{"compound": "NbWS2Se2", "system": "sheet", "method": "PBEsol", "theoretical band gap [eV]": 0.00}
{"compound": "Cs2PbSnI6", "space_group": "Pmc21", "method": "PBE0@PBE", "theoretical band gap [eV]": 3.40, "experiment": "Cs2PbSnI6 (alloy, Pnma): band gap 1.35 eV (film, optical absorption onset)"}
{"compound": "hcp ruthenium", "system": "(10-10) surface plane, d_slab = 7.0 Å", "method": "optB88-vdW", "theoretical band gap [eV]": 0.00, "experiment": "bulk Ru (P63/mmc): band gap 0 eV (a metal, no gap)"}
{"compound": "MoCoNiCu", "space_group": "I-4m2", "system": "(100) surface plane, d_slab = 5.4 Å", "method": "PBE", "theoretical band gap [eV]": 0.00}
{"compound": "aluminum monoselenide", "space_group": "C2/m", "method": "rev-vdW-DF2", "theoretical band gap [eV]": 1.26}
{"compound": "GeSiAs2O", "space_group": "Cc", "system": "(010) surface plane, d_slab = 12.7 Å", "method": "AM05", "theoretical band gap [eV]": 0.89}
{"compound": "beta-gallium oxide", "system": "(100) surface plane, d_slab = 11.8 Å", "method": "HSE06@PBE", "theoretical band gap [eV]": 4.19, "experiment": "bulk Ga2O3 (β, C2/m): optical gap 4.7 eV (single crystal, (100) face, UV transmission)"}
{"compound": "GeMoO3", "system": "nanosheet", "method": "PBE", "theoretical band gap [eV]": 0.00}
{"compound": "CoPdAs", "space_group": "Pnma", "system": "(100) surface plane, d_slab = 13.0 Å", "method": "PBEsol", "theoretical band gap [eV]": 0.00}
{"compound": "ZrTiO4", "space_group": "Pmn21", "system": "(100) surface, 5.8 Å film", "method": "HSE03", "theoretical band gap [eV]": 5.53, "experiment": "bulk ZrTiO4 (alloy, Pbcn): band gap 3.65 eV (diffuse reflectance at room temperature)"}
{"compound": "Ba2LaSbO6", "space_group": "C2/m", "system": "(010) surface plane, d_slab = 9.1 Å", "method": "rev-vdW-DF2", "theoretical band gap [eV]": 1.66}
{"compound": "barium selenite", "space_group": "P21/m", "method": "revPBE+D3(BJ)", "theoretical band gap [eV]": 3.84}
{"compound": "Ge2Bi3SbTe8", "space_group": "Pm", "method": "LDA", "theoretical band gap [eV]": 0.38}
{"compound": "MgO", "space_group": "Fm-3m", "system": "(110) surface, 4.5 Å film", "method": "PBEsol", "theoretical band gap [eV]": 1.24, "experiment": "bulk MgO (Fm-3m): band gap 7.67 eV (ground-state structure, not zinc-blende; at Γ)"}
{"compound": "CsKPtC2", "space_group": "P3m1", "method": "HSE06@PBE", "theoretical band gap [eV]": 2.05}
{"compound": "Cs2PbSnI5Br", "space_group": "Pmmm", "method": "revPBE+D3(BJ)", "theoretical band gap [eV]": 0.74}